Calculated properties

At the PBEsol level, a hexagonal Ni<sub>2</sub>P(10-10) slab (20.1 Å thin film) shows a workfunction of 5.04 eV. According to PBEsol, a SrPd<sub>2</sub>As<sub>2</sub>(100) slab [I4/mmm] (6.5 Å thin film) has a workfunction of 3.92 eV. At the PBEsol level, a TaCu(11-20) slab [R-3m] (9.7 Å thin film) shows a workfunction of 3.85 eV. At the LDA level, a Ti<sub>2</sub>MoAl(110) slab [Fm-3m] (8.9 Å thin film) shows a workfunction of 4.68 eV. According to LDA, a HfW<sub>2</sub>CrN<sub>2</sub>(110) slab [P4mm] (6.4 Å thin film) (remark: doubtful) has a workfunction of 4.13 eV. According to PBE, a SrAs(10-10) slab [P-62m] (14.3 Å thin film) has a workfunction of 2.14 eV. At the LDA level, a 2D slab of FeSe [P4/nmm] (2 layers thick) (remark: doubtful) shows a workfunction of 4.59 eV. In the lab, FeSe (P4/nmm) shows a work function of 5.05 eV (on the (001) face, by laser photoemission, on a cleaved crystal). According to PBE, a TaSiAs(100) slab [P4/nmm] (3.5 Å thin film) has a workfunction of 4.82 eV. According to LDA, a Mo<sub>3</sub>B<sub>2</sub>(100) slab [P4/mbm] (9.0 Å thin film) has a workfunction of 4.37 eV. According to LDA, a PdNi(10-10) slab [R-3m] (3.8 Å thin film) has a workfunction of 5.03 eV. At the r2SCAN level, the (100) surface of TiAl2 [Cmmm] (5.9 Å film) shows a workfunction of 4.23 eV. At the PBEsol level, an ordered Hf<sub>0.5</sub>Ti<sub>0.5</sub>Si<sub>2</sub>(010) slab [Amm2] (7.2 Å thin film) shows a workfunction of 4.55 eV. According to PBE, the (001) surface of bcc Fe [Im-3m] (12.5 Å film) has a workfunction of 3.41 eV. Measurements on the (001) surface of Fe (Im-3m) find a work function of 4.67 eV ((001) face). At the PBEsol level, a W<sub>2</sub>CoPtP<sub>2</sub>(100) slab [Pmn2<sub>1</sub>] (4.0 Å thin film) shows a workfunction of 5.14 eV. At the r2SCAN level, a FeB(001) slab [Cmcm] (8.9 Å thin film) (remark: doubtful) shows a workfunction of 4.87 eV. As measured, FeB (Pnma) has a work function of 3.6 eV. According to PW91+SOC, a SnSi<sub>2</sub>(110) slab [I4/mmm] (4.7 Å thin film) has a workfunction of 4.24 eV. According to PBE+D3(BJ), a 2D slab of MoReS<sub>4</sub> [Cm] (2 layers thick) has a workfunction of 4.39 eV. At the PBE level, a NbSiC<sub>2</sub>(11-20) slab [R3m] (4.8 Å thin film) shows a workfunction of 4.24 eV. According to PBE, a D023 ZrAl<sub>3</sub>(100) slab (10.0 Å thin film) has a workfunction of 3.96 eV. In the lab, ZrAl3 (phase not stated) shows a work function of 3.31 eV (1400 K, approximate). According to r2SCAN, the (010) surface of Ni2GeSi [Pmc21] (16.9 Å film) has a workfunction of 4.38 eV. According to LDA, a B1 ZrN(110) slab (8.0 Å thin film) has a workfunction of 3.29 eV. In experiments on ZrN (Fm-3m), the work function is 3.9 eV. According to PBE, a CoAsP(100) slab [P2<sub>1</sub>] (5.2 Å thin film) has a workfunction of 4.69 eV. According to PBE, an IrNiGe<sub>2</sub>(100) slab [Pmn2<sub>1</sub>] (7.2 Å thin film) has a workfunction of 4.66 eV. At the LDA level, a CaPd<sub>2</sub>Si<sub>2</sub>(100) slab [I4/mmm] (4.2 Å thin film) shows a workfunction of 3.99 eV.